| crystal | symmetry | case | functional | volume [Å³/atom] | expt. |
|---|---|---|---|---|---|
| rubidium tin telluride Rb2Sn2Te3 | P2_1/c, no. 14 | - | r2SCANh | 41.5 | - |
| Ti3PdZn2 | Pmmm | - | DFT (r2SCAN) | 15.4 | - |
| Tb-Zn-Ga compound Tb2Zn2Ga3 | Cmcm, no. 63 | - | DFT (r2SCAN) | 19.4 | - |
| Sc5Ir4Ge10 | P4/mbm | - | DFT (r2SCAN) | 17.7 | - |
| Cu3Cl4 | I-42m | - | DFT (r2SCAN) | 21.1 | - |
| Rb2SiAs2 | Ibam | - | hybrid DFT (HSE06) | 32.7 | - |
| hafnium indium boride Hf2InB | P6_3/mmc, no. 194 | no spin | DFT (r2SCAN) | 19.0 | - |
| Y3N2 | R-3m | - | DFT (r2SCAN) | 18.5 | - |
| yttrium gold telluride YAuTe2 | P-42_1m, no. 113 | - | DFT (r2SCAN) | 28.9 | - |
| Co2CuSi4 | R-3m | no spin | DFT (r2SCAN) | 11.8 | - |
| Hg2CdSe2S | Cmc2_1, no. 36 | - | DFT (r2SCAN) | 28.1 | - |
| Pd13Te2 | P-1 | - | DFT (r2SCAN) | 15.9 | - |
| chromium titanium niobium oxide CrTiNbO6 | P4_2nm, no. 102 | - | r2SCAN+U | 10.7 | - |
| La-W-Pt compound La27WPt17 | P1, no. 1 | - | DFT (r2SCAN) | 28.0 | - |
| Gd-Os compound Gd2Os | P-3m1, no. 164 | - | r2SCAN+rVV10 | 28.1 | - |
| Cs2MnCl4F2 | I4/mmm, no. 139 | - | r2SCAN+U+rVV10 | 26.3 | - |
| thorium osmium silicide Th2OsSi2 | C2/m, no. 12 | - | r2SCAN+rVV10 | 22.0 | - |
| Nb2CCl2 MXene | P-3m1, no. 164 | - | DFT (r2SCAN) | 17.8 | - |
| HoGaO3 | Pnma | - | r2SCAN+U | 10.8 | - |
| Ca2Pd2Sn | Fdd2 | - | DFT (r2SCAN) | 23.1 | - |
| yttrium bismuth iron oxide Y6Bi17FeO36 | P1, no. 1 | - | DFT (r2SCAN) | 17.1 | - |
| Sc-Ga compound ScGa | Pm-3m, no. 221 | - | DFT (r2SCAN) | 18.6 | ScGa (Cmcm): volume 19.98 Å³/atom (diffraction) |
| strontium actinium telluride SrAc5Te8 | I-4, no. 82 | - | r2SCAN+rVV10 | 35.2 | - |
| Sr2SiTe2S2 | P2_1/m, no. 11 | - | r2SCAN+rVV10 | 28.3 | - |
| potassium selenide K5Se3 | I4/m, no. 87 | - | r2SCAN+rVV10 | 30.6 | - |
| copper cadmium aluminum telluride CuCd2AlTe4 | Pmn2_1, no. 31 | - | r2SCAN+rVV10 | 30.6 | - |
| beta-germanium diselenide | P2_1/c, no. 14 | - | r2SCAN+rVV10 | 29.4 | - |
| promethium selenide Pm2Se3 | Pnma, no. 62 | - | DFT (r2SCAN) | 26.4 | - |
| RbK2ScV2O8 | P-3m1, no. 164 | - | DFT (r2SCAN) | 15.5 | - |
| Ta4SiTe4 | Pbam, no. 55 | - | r2SCAN+rVV10 | 26.2 | volume 25.67 Å³/atom (diffraction) |
| wurtzite boron phosphide | - | - | hybrid DFT (HSE06) | 11.6 | BP (F-43m): volume 11.68 Å³/atom (diffraction) |
| Rh-Pt compound RhPt | R-3m, no. 166 | - | DFT (r2SCAN) | 14.5 | - |